First-principles data

[PBE] (11-20)-oriented Ge5Si2C surface (#156), 7.5 Å thin film (remark: doubtful: it includes the strain energy of another functional's geometry): surface energy per unit area = 0.77 J m⁻²
[PBE] Al2Mg (#227), neutral aluminum vacancy, 48-atom simulation cell: near-Fermi-level density of states (DOS, window half-width ≈ 0.4 eV) = 0.417 states/eV per atom
[PBE+D3(BJ)] ZrHfS4 (#164): lattice parameter a = 3.619 Å, c = 22.92 Å
[r2SCAN] TiWSi4 (F222): lattice parameter a = 4.658 Å, unit-cell edge length b = 8.278 Å, c = 8.514 Å
[r2SCAN] (010)-oriented Al2Ba3Si2 surface (#71), 12.8 Å thin film: near-Fermi-level density of states (DOS, window half-width ≈ 0.2 eV) = 0.574 states/eV per atom
[PBE] B1 ScN, neutral scandium vacancy, 32-atom simulation cell: calculated largest energy gap near the Fermi level = 0.421 eV, calculated energy of the lowest unoccupied state relative to the highest occupied state = 0.000 eV [lab value: undoped ScN (Fm-3m): band gap 0.9 eV]
[r2SCAN] Mo2W2NbC5 (#156), manganese on the tungsten site (site 2 of 2), 1/8 substitution: near-Fermi-level density of states (DOS, window half-width ≈ 0.4 eV) = 0.282 states/eV per atom
[LDA] Sn2ZrS6 (#12): average volume per atom = 21.8 Å3/atom
[r2SCAN] Mg2SSe (R3m), (11-20) surface, 6.1 Å film: E_vac − E_VBM = 6.22 eV
[PBE] AlInAsSb (#25): bulk elastic modulus = 46 GPa
[revPBE] AlYO3 (#167): calculated E_gap = 5.10 eV
[PBEsol] LuAlO3 (R3c), neutral Al vacancy, 40-atom cell: mean outward NN displacement Δr around the defect = 0.118 Å, maximum host-atom displacement Δr_max = 0.411 Å
[r2SCAN] InScN2 (#166), neutral nitrogen vacancy (next to 6 In), 32 atoms per supercell, pure elements as reference (remark: doubtful): E_f = 2.08 eV
[PBE] (100)-oriented Ge4Si surface (#12), H-terminated 11.6 Å slab: centre-to-centre vertical distance between the film's highest and lowest atoms other than hydrogen = 10.40 Å, minimum interatomic distance excluding H atoms = 2.419 Å
[PBE] IrTiO4 (#65): formation enthalpy = -1.85 eV atom⁻¹
[PET-OMAD-S (machine-learned potential)] AlCu (P4/mmm), neutral Cu vacancy, under +1.5% of biaxial strain in the (001) plane, 32-atom cell, Cu-rich: E_f = 0.38 eV
[PBEsol] PdSe (#84): average volume per atom = 19.5 Å3/atom [lab value: PdSe (P42/mbc): volume 19.50 Å³/atom (153 K, diffraction)]
[r2SCAN] (11-20)-oriented Al3ScN4 surface (#156), 8.0 Å thin film: average nearest-neighbor distance = 1.869 Å, separation of the film's two opposite outermost atomic planes = 6.945 Å, minimum atomic pair distance r_min = 1.784 Å
[GFN1-xTB (tight binding)] NbWS2Se2 (P-6m2): second-order elastic constant C33 = 87.93 GPa, second-order elastic constant C44 = 7.80 GPa
[r2SCAN] GeSi3O8 (#81), boron on the silicon site (site 2 of 2), 1/6 substitution (remark: doubtful: it includes the strain energy of another functional's geometry): ΔE_sub = 4.80 eV
[PBEsol] Mg4SSeTe2 (Amm2), I substituting for S, 1 in 4: ΔE_sub = 1.88 eV
[PBEsol] TiSi2, (001) slab, roughly 7 angstroms thick: work function = 4.49 eV
[MACE-MPA-0 (machine-learned potential)] TiPbCaSrO6 (#82): frequency of the highest optical mode at Γ in the computed cell = 714.5 cm^-1
[RPBE] Pb2AlCo2 (#164): calculated E_gap = 0.00 eV